YAu₂Al₂ (I4/mmm) was studied in GGA-PBEsol, where its E_form equals -0.7 eV atom⁻¹.
Within vdW-DF3-opt2, Ti₂ZrRh (P4/mmm) is found to have an electronic density of states near the Fermi level (within about 0.2 eV) of 1.078 states/eV per atom and a mean carrier speed at the Fermi energy of 2.815 10⁵ m/s.
Mg₂Sn₂P₃As (C2) ((001) biaxial strain, ε = +0.75%) was studied in r2SCAN meta-GGA, where its lowest optical phonon frequency at Γ (imaginary shown as negative) equals 83.63 cm^-1.
Within GGA-PBEsol, VMo₂CrO₆ (R3) is found to have a cell volume per atom of 10 Å3/atom.
TaVMo₂ (Cmmm) was studied in optB86b-vdW, where its electronic density of states near the Fermi level (within about 0.2 eV) equals 0.779 states/eV per atom and its mean carrier speed at the Fermi energy equals 5.270 10⁵ m/s.
LaRh₂In₂B (P4/mmm) was studied in r2SCAN meta-GGA, where its lowest optical phonon frequency at Γ (imaginary shown as negative) equals 81.66 cm^-1.
Within HSE06 hybrid DFT, FrCsAg₂Te₂ (P3̄m1) is found to have an effective mass of electrons of 0.13 m₀.
Nb₂Mo₃ (I4/mmm) was studied in HSE06 hybrid DFT, where its electronic density of states near the Fermi level (within about 0.2 eV) equals 0.435 states/eV per atom.
Within r2SCAN meta-GGA, Ir₂CuZn₅ (I4/mmm) is found to have a calculated E_g of 0.0 eV.
Within r2SCAN meta-GGA, calcium hafnate (R3̄c) is found to have a total energy with respect to the Imma structure of 6.27 meV per atom.
CaSnS₂ (P4/nmm) (P21/m starting geometry) was studied in DFT-LDA, where its E_form equals -1.5 eV atom⁻¹.
Within r2SCAN+D4, lithium aluminum selenide (I4̄2d) is found to have a cell volume per atom of 23 Å3/atom.
Cd₂Pt₃Si (R3̄m) was studied in HSE06 hybrid DFT, where its E_form equals -0.6 eV atom⁻¹.
Within MS-PBEl, LiAgO₂ (C2/m) is found to have a calculated minimum direct band gap of 1.363 eV.
Within HSE06+D3(BJ), As₂OS₂ (P1) is found to have a cell volume per atom of 19 Å3/atom.
Within DFT-LDA, BaLuO6Cl (P312) (remark: doubtful) is found to have a reciprocal of the direction-averaged inverse hole effective mass of 3.365 m₀.
Ra₂TlTaO₆ (Fm3̄m) was studied in GGA-PBEsol, where its bulk modulus equals 138 GPa.
Within PET-MAD-S 1.6 (machine-learned potential), chalcopyrite zinc germanium phosphide (I4̄2d) (+2.25% [100]/[001] shear strain) is found to have a strain energy E_s of 1.860 meV per atom and a shearing stress of 1.354 GPa.
MgCd₃Se₃S (R3m) was studied in r2SCAN+D3(BJ)-ATM, where its cell volume per atom equals 27 Å3/atom.
Measurements on unstrained SbNbO4 (Pna21) find a band gap of 3.12 eV (powder). SbNbO4 (Cmc21) (+1.6% biaxial strain in the (001) plane) was studied in HSEsol, where its calculated minimum direct band gap equals 3.541 eV.
Li2ScBO4 (I-4) was studied in optPBE-vdW, where its effective mass of electrons equals 1.28 m₀.
Experimentally, unstrained Ba2SnO4 (I4/mmm) has a volume of 16.17 Å³/atom (diffraction). Within GGA-PBEsol, Ruddlesden-Popper barium orthostannate (-1% [110] uniaxial strain) is found to have a cell volume per atom of 16 Å3/atom.
Ni₃O₄ (Cmmm) was studied in SevenNet-0 (machine-learned potential) (remark: not the ground state), where its cell volume per atom equals 10 Å3/atom.
Within r2SCAN+D3(BJ), TaTi₂S₅Se (P3m1) (remark: without LO-TO splitting) is found to have a highest optical phonon frequency at Γ of 400 cm^-1.
Within r2SCAN+D3(BJ), VF5 (Cc) (at 1 GPa) is found to have a volumetric mass density of 3.108 g cm⁻³, a mean NN distance of 1.720 Å and a first-shell F bond distance (max.) of 1.734 Å.
Within r2SCAN meta-GGA, titanium orthosilicate (P2/c) (remark: doubtful) is found to have an effective mass of electrons of 1.72 m₀.
HfCo₃ (Pm3̄m) was studied in r2SCAN+SOC, where its electronic density of states near the Fermi level (within about 0.2 eV) equals 0.981 states/eV per atom, its maximum local spin moment equals 1.176 Bohr magnetons and its largest absolute orbital contribution to an atom's magnetic moment equals 0.062 Bohr magnetons.
Sc₂S₂Te (Immm) was studied in PET-OMAD-S (machine-learned potential), where its lowest optical phonon frequency at Γ (imaginary shown as negative) equals 48.11 cm^-1.
TiPtGe (P6₃mc) was studied in GGA-PBEsol, where its cell volume per atom equals 16 Å3/atom.
Within HSE06 hybrid DFT, ScGaAlN₃ (Imm2) (+0.75% [010] uniaxial strain) is found to have a calculated E_g of 3.0 eV.
Within HSE06 hybrid DFT, SrPbBr₄ (C2/m) is found to have a calculated E_g of 3.9 eV.
Within DFT-LDA, In2GaAsP2 (I-4m2) is found to have a lowest optical phonon frequency at Γ (imaginary shown as negative) of 53.63 cm^-1.